We ran DFT (PBEsol) on Ag substituting for Zn in chalcopyrite ZnGeAs2 (I-42d) (under +3% of biaxial strain in the (001) plane, 25% Ag) and found that its lattice parameter a is 5.829 Å, its c is 10.92 Å, its average of the 4 shortest interatomic distances from the doping site is 2.509 Å and its volume change per atom is 0.444 %. In experiments on Na2ZnSe2 (Ibam), a = 6.628 Å (300 K, powder XRD, on the paper's own axes). When Na2ZnSe2 (Ibam, No. 72) is calculated with DFT (PBE), the lattice parameter a is 6.704 Å, the lattice constant b is 11.73 Å and the c is 6.224 Å. We ran DFT (PBE) on P substituting for B (site 3 of 4) in Fe3CoB4 (Pm) (25% P) and found that its near-Fermi-level density of states (DOS, window half-width ≈ 0.4 eV) is 0.719 states/eV per atom, its spin polarisation in the vicinity of the Fermi level is -32.20 %, its total magnetization of the cell is 1.215 Bohr magnetons and its largest local magnetic moment (spin contribution) is 0.791 Bohr magnetons. When Bi substituting for Si (14-fold site) in HfTiSi4 (F222) (1 in 24) is calculated with r2SCAN meta-GGA, the near-Fermi-level density of states (DOS, window half-width ≈ 0.4 eV) is 0.300 states/eV per atom. We ran DFT (PBEsol) on ordered GaP0.4As0.6 (Imm2, No. 44) (remark: without LO-TO splitting) and found that its top zone-centre optical mode is 364 cm⁻¹. When ordered Ga0.5Al0.5As0.25P0.75 (Pm, No. 6) is calculated with GFN1-xTB (tight binding), the cell volume per atom is 22.0 Å^3/atom. We ran DFT-LDA on a neutral Ir-site vacancy in RuIrCo (P3m1, No. 156) (simulation box of 27 atoms) and found that its average outward movement of the atoms coordinating the defect site is -0.022 Å and its largest displacement of a host atom is 0.063 Å. We ran DFT (PBEsol) on Pb3ZrHf2O9 (Amm2, No. 38) and found that its cell volume per atom is 14.2 Å^3/atom. We ran DFT (PBE) on the (010) surface of ordered PdGe0.5Si0.5 (P21/m, No. 11) (3.5 Å thick) and found that its near-Fermi-level density of states (DOS, window half-width ≈ 0.2 eV) is 0.539 states/eV per atom. When NiCu (C2/m, No. 12) is calculated with r2SCAN+rVV10, the Fermi velocity averaged over the Fermi surface is 2.510 10⁵ m/s. Experimentally, ZrN (Fm-3m) has a work function of 3.9 eV. We ran DFT (PBE) on the (10-10) surface of ZrN (P63/mmc, No. 194) (5.5 Å thick) and found that its work function Φ is 3.84 eV. Measurements on MoSe2 (R3m) find an optical gap of 1.54 eV (nanostructure, 1 layer, photoluminescence). When a 2D slab of 3R-MoSe2 (3-layer slab) is calculated with PBE0@PBE, the calculated band gap is 2.04 eV.